Calculated properties

PdPt7 [Fm-3m, No. 225] | LAK | mean density of states in a window of roughly ±0.2 eV centred on EF: 1.825 states/eV per atom
Cu3GeMn2 [P6_3/mmc, No. 194] | MS2 (remark: not the ground state) | cell volume per atom: 13 A^3/atom
CdBi2O4 [C2/m] | r2SCAN+rVV10 | cell volume per atom: 15 A^3/atom; vs experiment: CdBi2O4 (I41/amd): volume 17.49 Å³/atom (293 K, diffraction)
Pt3Zr2 [Cmcm, No. 63] | SOGGA | mean density of states in a window of roughly ±0.2 eV centred on EF: 0.510 states/eV per atom
MgPb3Sr2 [Cm, No. 8] | r²SCAN | average nearest-neighbor distance at the 10-coordinate Pb site: 3.491 Å
BiCo2Cu2In2Sb [P1, No. 1], P1 order with 50% unlike pairs | optPBE-vdW (remark: doubtful: it includes the strain energy of another functional's geometry) | ΔE vs. Pm order: -3.311 meV/atom
LuSnO [P4/nmm], on the lattice of GdSnO | PBEsol | mean distance to the closest neighbouring atom: 2.499 Å | average nearest-neighbor distance at the 4-coordinate Lu site: 2.217 Å
Heusler AgAuZn2 | HSE06 | cell volume per atom: 16 A^3/atom; vs experiment: volume 15.60 Å³/atom (diffraction)
Ba2FeO6Pb [Fm-3m, No. 225] | r²SCAN (remark: not the ground state) | E_form: -2.1 eV/atom
C4H9NO4Se [Pc, No. 7] | rVV10 | theoretical electronic band gap: 3.5 eV
GaMg2O8Sc3 [R-3m, No. 166] | SevenNet-0 (machine-learned potential) | bulk modulus B0: 143 GPa
HgP2 [R3m, No. 160] | optPBE-vdW | cell volume per atom: 25 A^3/atom